First-principles data

zinc blende GaN [F-43m] | DFT-PBE | bulk modulus B0 171 GPa; vs experiment: GaN (P63mc): bulk modulus = 204 GPa (300 K)
ScAlN2 [P4/mmm], (110) surface, 15.0 Å film | r2SCAN+D3(BJ)-ATM | surface energy γ 1.3 J/m^2
BaCo2As2O8 [R-3] | DFT-PBE | atomic volume 14 A^3/atom; vs experiment: volume = 13.08 Å³/atom (293 K, diffraction)
SiSe2 [Ibam], chlorine-on-selenium substitution, 4.17% Cl | PBE+D3(BJ) (remark: doubtful: the cell may not be fully relaxed) | total magnetic moment per cell 0.330 μ_B | maximum atom-resolved spin moment 0.042 μ_B